1. M'-LuTaO4 (space group P2/c): r2SCAN average volume per atom 12.0 Å³ per atom [observed: volume 11.92 Å³/atom (diffraction)]
2. copper indium gallium oxide Cu2InGaO4 (space group P-3m1): SevenNet-l3i5 (machine-learned potential) average volume per atom 12.7 Å³ per atom